Calculated properties

* wurtzite AlN (P63mc), +2.25% shear strain between [0001] and [1-100]: r²SCAN lowest optical-branch frequency at the BZ center (negative for an imaginary mode) 249.6 cm-1, average lattice thermal conductivity at 300 K 332.2 W/(m K), lattice thermal conductivity κ_⊥ (normal to c) at 300 K 345.8 W/(m K), lattice thermal conductivity in the c direction at 300 K 305.1 W/(m K), isotopically pure lattice thermal conductivity κ_pure at 300 K, averaged over x, y and z 332.6 W/(m K) [experiment: unstrained AlN (P63mc): thermal conductivity = 170 W/(m K) (packaging ceramic), thermal conductivity = 260 W/(m K) (substrate ceramic); unstrained AlN (wurtzite, P63mc): thermal conductivity = 180 W/(m K) (ceramic)]
* N₂W₃ (R3̄m): PBEsol ρ_0 × λ (∥ c) 35.28 10⁻¹⁶ Ω m²
* FeAl (iron monoaluminide) (Pm3̄m): LDA mean density of states in a window of roughly ±0.4 eV centred on E_F 1.243 states/eV per atom, spin polarization around the Fermi energy -48.21 %, max. atomic spin moment m_s 0.662 μ_B [experiment: ordered moment = 0 μB (for Fe)]
* AuIr₂ (Fd3̄m): AM05 magnetization M 0.10 μB/atom
* Sr3ZnGa3Si2 (P-62m): HSE06 (remark: doubtful: it includes the strain energy of another functional's geometry) heat of formation -0.32 eV per atom
* CoMnNiTl (F4̄3m): PBEsol magnetization M 1.26 μB/atom
* Cl₆Li₂Re (R3̄): PBEsol magnetization M 0.33 μB/atom
* AgPdSc₂ (Fm3̄m): WC calculated VBM–CBM gap 0.00 eV
* BrI₇O₂W₂ (P1): r2SCAN+rVV10 lowest optical-branch frequency at the BZ center (negative for an imaginary mode) 38.12 cm-1
* Pd₅Ru (P6̄2m): HSE06 (remark: without LO-TO splitting) top zone-centre optical mode 203 cm-1
* NaAg3HfSe4 (P-43m): r²SCAN (remark: without LO-TO splitting) top zone-centre optical mode 237 cm-1
* Co₂RuW (I4̄m2): PBEsol B_0 292 GPa
* Cu₂GeS₃ (copper germanium sulphide) (Cmc2₁): r²SCAN average volume per atom 18.3 Å^3/atom
* ordered AlSb₀.₅As₀.₅ (P4/mmm), +1.2% uniaxial strain along [110]: PBEsol mean density of states in a window of roughly ±0.2 eV centred on E_F 0.516 states/eV per atom, mean magnitude of the group velocity on the Fermi surface 6.258 10⁵ m/s, strain energy 1.151 meV/atom, uniaxial normal stress (compression negative) 1.543 GPa
* GeH₆K₂ (Fm3̄m): PBEsol lowest optical-branch frequency at the BZ center (negative for an imaginary mode) 128.1 cm-1
* AgCa₂Cd (P4/mmm): PET-OMat-S (machine-learned potential) (remark: without LO-TO splitting) top zone-centre optical mode 181 cm-1
* InIr₂Sc₃ (P4/mmm): PET-OMAD-S (machine-learned potential) heat of formation -0.85 eV per atom
* Cd2V2O7 (C2/m): G0W0+BSE exciton binding energy (lowest direct state) 1.329 eV, first bright exciton energy E_X 3.276 eV, RI at 589 nm (incl. excitons) 2.126
* TaTiW₂ (Pm): HSE06 average volume per atom 16.4 Å^3/atom
* RbNaPtH2 (R3m): MACE-MPA-0+D3(BJ) (machine-learned potential) C44 1.10 GPa, ν_VRH 0.449, longitudinal sound velocity v_l (polycrystalline) 2.261 km/s, S-wave velocity of the polycrystalline material 0.690 km/s, θ_D from elastic constants 81.96 K
* PdAu2In (P4/mmm): PET-OMAD-S (machine-learned potential) (remark: without LO-TO splitting) top zone-centre optical mode 162 cm-1
* full-Heusler HfPd₂Sn: HISS+SOC mean density of states in a window of roughly ±0.2 eV centred on E_F 0.279 states/eV per atom, mean magnitude of the group velocity on the Fermi surface 6.681 10⁵ m/s
* B₂CdO₆Ti (R3̄): r²SCAN heat of formation -2.59 eV per atom
* Hf₃Pb (Cmcm): PBEsol (remark: without LO-TO splitting) top zone-centre optical mode 145 cm-1
* T′-La2CuO4 (I4/mmm): LDA mean density of states in a window of roughly ±0.2 eV centred on E_F 0.172 states/eV per atom
* SrMgO2 (P3121): PBEsol B_0 92 GPa
* CdSeTe₃Zn₃ (R3m), at 2 GPa: WC calculated minimum vertical band gap 1.031 eV
* Ag2ZnSnS4 (I-42m): evGW@r2SCAN calculated VBM–CBM gap 1.42 eV
* Ag₃VO₄ (silver orthovanadate) (Imm2): LDA calculated VBM–CBM gap 0.00 eV
* CuGa₂SnSr (Imm2): SevenNet-l3i5 (machine-learned potential) lowest optical-branch frequency at the BZ center (negative for an imaginary mode) 48.89 cm-1
* CuGe₃Sr (I4mm): SOGGA heat of formation -0.40 eV per atom
* AuCl₇PbSn (P1): r²SCAN lowest optical-branch frequency at the BZ center (negative for an imaginary mode) 31.10 cm-1, mean clamped-ion dielectric constant 4.201, polarization-averaged long-wavelength refractive index 2.050